Calculated properties

CoAg (space group #187) by optB88-vdW (remark: doubtful: it includes the strain energy of another functional's geometry) -> enthalpy of formation 0.54 eV/atom
ordered W0.5Mo0.5O3 (space group #99) by LAK (remark: doubtful: it includes the strain energy of another functional's geometry) -> enthalpy of formation -2.26 eV/atom
ThAgPO (space group P4/nmm) by optB86b-vdW (remark: doubtful: it includes the strain energy of another functional's geometry) -> enthalpy of formation -2.01 eV/atom
GaAl4P3As2 (space group Imm2) by PET-OMAD-S (machine-learned potential) -> enthalpy of formation -0.48 eV/atom
HfCoNiSi2 (space group #129) by LDA (remark: doubtful: it includes the strain energy of another functional's geometry) -> enthalpy of formation -0.84 eV/atom
CoCu (space group #194) by PBEsol -> enthalpy of formation 0.15 eV/atom
Zn3Cd2HgS6 (space group #1) by r2SCAN -> enthalpy of formation -0.78 eV/atom
In4PSbAs2 (space group #25) by PET-OMat-S (machine-learned potential) -> enthalpy of formation -0.19 eV/atom
TaNb2Co8Ni (space group #25) by PET-OMat-S (machine-learned potential) -> enthalpy of formation -0.20 eV/atom
BeZn2S2Se (space group #44) by PBEsol -> enthalpy of formation -0.84 eV/atom
Ge2BiSbTeSe4 (space group #8) by SevenNet-0 (machine-learned potential) -> enthalpy of formation -0.25 eV/atom
ordered Zn0.75Hg0.25S (space group #215) by MACE-MPA-0 (machine-learned potential) -> enthalpy of formation -0.63 eV/atom
ordered Al0.25In0.75Sb (space group #215) by MACE-MPA-0 (machine-learned potential) -> enthalpy of formation -0.13 eV/atom
Ag2S (space group Cmcm) by SevenNet-0 (machine-learned potential) -> enthalpy of formation -0.06 eV/atom [measured: Ag2S (α): formation enthalpy = -32.6 kJ/mol (298.15 K)]
Nb2ZrSnO8 (space group #121) by MACE-MPA-0 (machine-learned potential) -> enthalpy of formation -2.54 eV/atom
Li3In (space group #139) by vdW-DF-cx (remark: doubtful: it includes the strain energy of another functional's geometry) -> enthalpy of formation -0.23 eV/atom
ZnAl2Se2Te2 (space group C2) by PBEsol -> enthalpy of formation -0.58 eV/atom
ordered Ge1.5Si1.5N4 (space group #5) by PBE (remark: doubtful) -> enthalpy of formation -0.42 eV/atom
CoPtSi4 (space group #166) by PBE (remark: doubtful: it includes the strain energy of another functional's geometry) -> enthalpy of formation -0.41 eV/atom
Al5InN2P4 (space group #6) by PBEsol -> enthalpy of formation -0.56 eV/atom
B2 NiMn (space group #221) by PBE (remark: doubtful: it includes the strain energy of another functional's geometry) -> enthalpy of formation -0.07 eV/atom
CaZnCd2O4 (space group #111) by r2SCAN -> enthalpy of formation -1.74 eV/atom
HfWCN (space group P3m1) by SevenNet-0 (machine-learned potential) -> enthalpy of formation -0.58 eV/atom
NiTe (space group #166) by LDA -> enthalpy of formation -0.04 eV/atom [measured: NiTe (P63/mmc): formation enthalpy = -39 kJ/mol, or -0.2 eV/atom (298 K)]
In3Al2P3As2 (space group #160) by PET-MAD-S 1.6 (machine-learned potential) -> enthalpy of formation -0.46 eV/atom
MnP-type PtSi by PBEsol -> enthalpy of formation -0.73 eV/atom [measured: formation enthalpy = -120 kJ/mol, or -0.62 eV/atom (298.15 K)]
Na2Ag4NbBiTe8 (space group #38) by PBEsol -> enthalpy of formation -0.13 eV/atom
NaLiTaNbO6 (space group R3) by PBEsol (remark: doubtful: it includes the strain energy of another functional's geometry) -> enthalpy of formation -2.65 eV/atom
Ge7Si5 (space group #156) by PBE -> enthalpy of formation 0.04 eV/atom
InSc2N3 (space group #71) by PET-MAD-S 1.6+D3(BJ) (machine-learned potential) -> enthalpy of formation -1.53 eV/atom
Zn2SnSiN4 (space group #7) by PBE+D3 -> enthalpy of formation -0.50 eV/atom
GeSi3C3Sn (space group #156) by LDA -> enthalpy of formation 0.38 eV/atom